First-principles data

| compound | symmetry | system | experiment | functional | result |
|---|---|---|---|---|---|
| PtCu2 | P-3m1 | - | - | WC | enthalpy of formation -0.09 eV atom⁻¹ |
| hexagonal TaN (tantalum(III) nitride) | P6_3mc | - | - | optB88-vdW | mean density of states in a window of roughly ±0.2 eV centred on EF 0.205 states/eV per atom |
| orthorhombic GaB2N3 | Fmm2 | - | - | r²SCAN+rVV10 | mh* (harmonic average over directions) 1.094 m_0 |
| tetragonal TiTaCo6 | P4/mmm | - | - | DFT-PBEsol | enthalpy of formation -0.28 eV atom⁻¹ |
| monoclinic TiVO4 | Cm | [010] axis strained uniaxially by +1% | - | MACE-MPA-0 (machine-learned potential) | strain energy 0.613 meV/atom; axial stress under uniaxial loading (tensile positive) 1.615 GPa |
| Hf4TiSe10 | - | ultrathin sheet | - | DFT-PBEsol | cell length a 3.667 angstrom; lattice parameter b 31.72 angstrom; mean distance to the closest neighbouring atom 2.616 angstrom; vertical distance between the top and bottom atoms 3.203 angstrom |
| orthorhombic HgGa2S4 (mercury gallium sulfide) | Aem2 | - | - | PET-MAD-S 1.6+D3(BJ) (machine-learned potential) | G_VRH 22.98 GPa; Young's modulus E in the Hill approximation 58.70 GPa; highest Γ-point phonon frequency of the simulation cell 375.2 1/cm; E − E(I-4 ordering) 26.25 meV/atom; Voigt-Reuss-Hill Poisson ratio ν_VRH 0.277; longitudinal sound speed in the polycrystalline material 3.870 km s⁻¹ |
| orthorhombic ZrSi2O6 | C222 | under biaxial strain of +1.2% in the (001) plane | - | SevenNet-0+D3(BJ) (machine-learned potential) | strain energy 1.421 meV/atom; ⟨σ∥⟩ (tension positive) 1.088 GPa |
| TaSi4C5 | Cm | - | - | PET-OMat-S (machine-learned potential) | min. optical phonon freq. at Γ (imag. as negative) 76.00 1/cm |
| W | Im-3m | - | - | WC | average electron speed at the Fermi level 8.124 10⁵ m/s |
| CsCl-type CoFe | - | [001] axis strained uniaxially by +1.6% | unstrained Fe0.5Co0.5 (Pm-3m): saturation moment per atom 2.42 μB (magnetization) | DFT (LDA) | net magnetic moment μ 2.13 Bohr magnetons per atom |
| Hf2TiS3Se3 | P3m1 | +1.2% biaxial strain in the (0001) plane | - | PBE+D3(BJ) | cell length a 3.635 angstrom; cell length c 17.42 angstrom; ρ 6.148 g/cm³; mean distance to the closest neighbouring atom 2.548 angstrom; minimum first-shell distance around Ti 2.443 angstrom; distance from titanium to the furthest atom in its first coordination sphere 2.606 angstrom |